Ti2VC2 (space group C2/m), neutral V-on-Ti antisite (4-fold site), 30-atom cell, from the pure elements by r2SCAN meta-GGA => ΔE<sub>f</sub> 0.47 eV
(101)-oriented Ca<sub>5</sub>Sr<sub>4</sub>Ba<sub>4</sub> surface (space group I4/m), 11.0 Å slab by r2SCAN meta-GGA => ⟨d<sub>NN</sub>⟩ 3.996 Å, film thickness t from the outermost nuclear positions 10.15 Å, shortest interatomic distance d<sub>min</sub> 3.806 Å
(110) CrIrTi2 surface (space group Fm-3m), 8.6 Å film by r2SCAN+rVV10 => density of states N(E) averaged over approximately E<sub>F</sub> ± 0.2 eV 0.726 states/eV per atom, electron spin polarization in an energy window around E<sub>F</sub> -44.64 %, highest spin moment of any atom 3.614 μB
AsSeCl (space group P3m1), 2D slab, 1L by HSE06+D3(BJ) (remark: doubtful) => conduction band minimum below the vacuum level 3.90 eV
Ca2Ru3O8 (space group C2/m) by GGA-PBEsol => unit cell dimension a 11.18 Å, cell length b 5.647 Å, lattice parameter c 5.364 Å
CdF6K2Na (space group I4/m), neutral H at an interstitial site, 30-atom cell by GGA-PBEsol (remark: doubtful: the average over energy may be far from the value at the Fermi level itself, and can even change the other way) => density of states N(E) averaged over approximately E<sub>F</sub> ± 0.4 eV 0.442 states/eV per atom
AlCo<sub>2</sub>Ta (space group Fm-3m) by mBEEF => density of states N(E) averaged over approximately E<sub>F</sub> ± 0.4 eV 0.223 states/eV per atom, electron spin polarization in an energy window around E<sub>F</sub> 95.02 %, highest spin moment of any atom 1.163 μB [lab value: ordered moment = 0.75 μB (for Co)]
(010)-oriented Al<sub>2</sub>Ga<sub>4</sub>Ca<sub>3</sub> surface (space group C2/m), 4.4 Å slab by HSE06 hybrid DFT => work function Φ 2.64 eV
FeRb<sub>3</sub>O<sub>3</sub> (space group C2/m) by MS0 => highest spin moment of any atom 3.875 μB
(001)-oriented Ag<sub>2</sub>Mg<sub>4</sub>Sr surface (space group P4<sub>2</sub>/mnm), 4.6 Å slab by vdW-DF-C09 (remark: doubtful) => work function Φ 2.93 eV
(100)-oriented zinc monoxide surface (space group Pnma), 19.8 Å slab by DFT-LDA (remark: doubtful: it includes the strain energy of another functional's geometry) => surface energy γ 0.85 J m⁻²
(100)-oriented AlIr<sub>2</sub>TaSr surface (space group I-4m2), 6.3 Å slab by vdW-DF-cx => work function Φ 3.43 eV
Y3InO (space group Pm-3m) by N12 => density of states N(E) averaged over approximately E<sub>F</sub> ± 0.4 eV 0.615 states/eV per atom
Sc3AsTe3 (space group P21/m) by r2SCAN meta-GGA => unit cell dimension a 8.200 Å, cell length b 4.037 Å, lattice parameter c 11.45 Å
AlGa<sub>4</sub>AsSb<sub>4</sub> (space group R3m) by PET-MAD-S 1.6 (machine-learned potential) => elastic modulus C<sub>44</sub> 27.60 GPa, polycrystalline Poisson's ratio ν (Hill average) 0.252, empirically estimated Vickers hardness 4.683 GPa
Au<sub>6</sub>ZrMg (space group C2/m), neutral Au antisite on the Zr site, 32-site supercell by r2SCAN meta-GGA => average outward displacement of the defect's nearest neighbors 0.010 Å, maximum change in position of a host atom 0.047 Å